As measured, Li2O (Fm-3m) has a volume of 8.22 Å³/atom (diffraction). PBE+D3(BJ) gives cubic dilithium oxide (Li2O) (Pn-3m) a volume of 11.6 Å³ per atom.

PBE predicts that orthorhombic RuAuGe2 (Pmn2_1) has a volume of 17.0 Å³ per atom.

PBE predicts that orthorhombic Mn4Se3Te (Pmm2) (uniaxially strained by -1.2% along [100]) has a volume of 20.0 Å³ per atom.

PBE gives cubic trilithium bismuthide a volume of 18.9 Å³ per atom.

LDA predicts that tetragonal SrCaTi2O6 (I-42m) has a volume of 11.1 Å³ per atom.

In the lab, K2TeOF4 (Cmcm) at ambient pressure shows a volume of 17.95 Å³/atom (diffraction). r2SCAN gives orthorhombic K2TeOF4 (Cmcm) (4.5 GPa) a volume of 15.3 Å³ per atom.

r2SCAN predicts that tetragonal In2AlP2Sb (I-4m2) (+0.75% (001) biaxial strain) has a volume of 26.7 Å³ per atom.

vdW-DF-C09 gives tetragonal NiAg2Cu4 (I4mm) (-1.5% (001) biaxial strain) a volume of 12.7 Å³ per atom.

Experimentally, CuBr (F-43m) has a volume of 23.09 Å³/atom (diffraction). LDA gives zinc-blende copper monobromide a volume of 20.9 Å³ per atom.

PBEsol gives orthorhombic Pt3Zn3Sn2 (Pmm2) (-2% (010) biaxial strain) a volume of 16.6 Å³ per atom.

Measurements on NaMnO2 (C2/m) find a volume of 10.70 Å³/atom (diffraction). PBEsol predicts that O'3-sodium manganese(III) oxide has a volume of 10.7 Å³ per atom.

PET-MAD-S 1.6+D3(BJ) (machine-learned potential) predicts that trigonal WMoS2Se2 (P-3m1) (uniaxially strained by +1% along [1-100]) has a volume of 19.4 Å³ per atom.